DFT results

In3AlP3Sb (space group Amm2, No. 38) by r2SCAN meta-GGA => GH 33.69 GPa, modulus of elasticity (Hill average) 86.04 GPa, isotropic Poisson ratio (VRH) 0.277, empirically predicted hardness HV 5.087 GPa, polycrystalline longitudinal sound velocity 4.879 km s⁻¹
Ti3Co3GeSi2 (space group P-6, No. 174), -1.2% uniaxial strain parallel to [1-100] by DFT (PBEsol) => computed Eg 0.00 eV
Fe7Co (space group Im-3m) by LDA (VWN) => magnetization M 2.16 μB per atom
CdZn2S2Te (space group Imm2, No. 44) by DFT (PBE) => B0 54 GPa
Li2PbSb2O7 (space group I4/mmm, No. 139) by MACE-MPA-0 (machine-learned potential) => lowest q = 0 optical phonon frequency ν_opt (minus sign if imaginary) 17.40 cm^-1
GeSi3O8 (space group C2/m), -1.6% biaxial strain in the (001) plane by DFT (PBEsol) => computed Eg 4.21 eV
Li2TaNbO6 (space group R-3, No. 148) by DFT (PBE) => Debye temperature ΘD from the average sound velocity 608.2 K
Ag2Cu3InSn2 (space group Pm), at 1.5 GPa by DFT (PBE) => average volume per atom 18.3 Å^3/atom
ZrPd (space group Pm-3m, No. 221), at the lattice parameters of TiPd by BLYP => average DOS within approximately ±0.2 eV of the Fermi level 1.072 states/eV per atom, Fermi velocity averaged over the Fermi surface 5.492 10⁵ m/s
Ta5WN6 (space group Pmm2, No. 25) by DFT (PBEsol) => average volume per atom 10.5 Å^3/atom
TaNbC2 (space group P-6m2, No. 187) by PET-MAD-S 1.6 (machine-learned potential) => GH 108.4 GPa, modulus of elasticity (Hill average) 283.5 GPa, isotropic Poisson ratio (VRH) 0.307, polycrystalline longitudinal sound velocity 6.422 km s⁻¹, speed of sound (shear waves, polycrystal) 3.388 km s⁻¹, Debye temperature ΘD from the average sound velocity 478.5 K
hcp Ru by DFT (PBE) => average volume per atom 13.8 Å^3/atom; vs experiment: volume = 13.55 Å³/atom (diffraction)